Task: estimate the LDA result for BeZrIrAl intermetallic (space group P-43m) (remark: doubtful: it includes the strain energy of another functional's geometry).
Answer: enthalpy of formation -0.5 eV per atom

Task: estimate the LDA+SOC result for Au5Sn4Bi intermetallic (space group P3m1).
Answer: electronic density of states near the Fermi level (within about 0.2 eV) 0.354 states/eV per atom

Q: What does OFR2 give for C40 tantalum digermanide?
A: The volume is 16 Å³/atom.
In experiments on TaGe2 (P6222), the volume is 15.79 Å³/atom (diffraction).

Q: What does PBEsol give for scandium rhodium cobalt silicide (ScRhCoSi2) (space group C2) (under uniaxial strain of -1% in the [100] direction)?
A: The electronic density of states near the Fermi level (within about 0.4 eV) is 0.506 states/eV per atom, the strain energy Es is 1.219 meV/atom and the σ_uniaxial (tensile > 0) is -2.838 GPa.

Task: estimate the LDA result for Al2NP (space group Cm).
Answer: enthalpy of formation -1.0 eV per atom

Task: estimate the SevenNet-0 (machine-learned potential) result for TiMoIr4Ag2 (space group P-4m2).
Answer: volume 15 Å³/atom

Task: estimate the r2SCAN+D3(BJ) result for C6H4ClN3 (space group P-1) (external pressure of 1 GPa) (remark: doubtful).
Answer: effective mass of electrons 3.34 mₑ

Task: estimate the r2SCAN+SOC result for RbK2P (space group P4/mmm) (P4/mmm order with 67% unlike pairs) (remark: doubtful: it includes the strain energy of another functional's geometry).
Answer: ΔE relative to the Fm-3m configuration 249.0 meV/atom

Task: estimate the PBE+U result for platinum cobalt oxide (Pt3CoO4) (space group Cc).
Answer: enthalpy of formation -0.7 eV per atom

Task: estimate the r2SCAN result for K3TaSeTe3 (space group R3m).
Answer: computed direct band gap 1.611 eV

Q: What does r2SCAN give for Hf5RhRu4 intermetallic (space group P4/mmm) (ε_biax = +2% in the (001) plane, all other strains zero)?
A: The avg. NN distance rNN is 2.825 Å, the shortest Rh–neighbor distance in the first coordination shell is 2.835 Å and the first-shell Rh bond distance (max.) is 2.835 Å.

Task: estimate the TPSSh result for Pb2Hg4SSe5 (space group P3m1) (remark: doubtful).
Answer: computed band gap Eg 0.5 eV

Task: estimate the PBEsol result for Sr3TiFe2O9 (space group P4/mmm) (+1.6% uniaxial strain along [110], other dimensions held).
Answer: reflectivity at 589 nm 35.80 %, RI at 589 nm 2.351, extinction coefficient k at 589 nm 1.849, RI at 193 nm 1.569 and extinction coefficient k at 193 nm 0.531

Q: What does r2SCAN give for Mg2ZnHgTe4 (space group Amm2)?
A: The effective mass of electrons is 0.11 mₑ.

Q: What does EAM (force field) give for AgZrPd2 intermetallic (space group P6_3/mmc)?
A: The volume is 18 Å³/atom.

Q: What does PBEsol give for ScH3 (scandium trihydride) (space group R-3c) (external pressure of 10 GPa)?
A: The volume is 8 Å³/atom.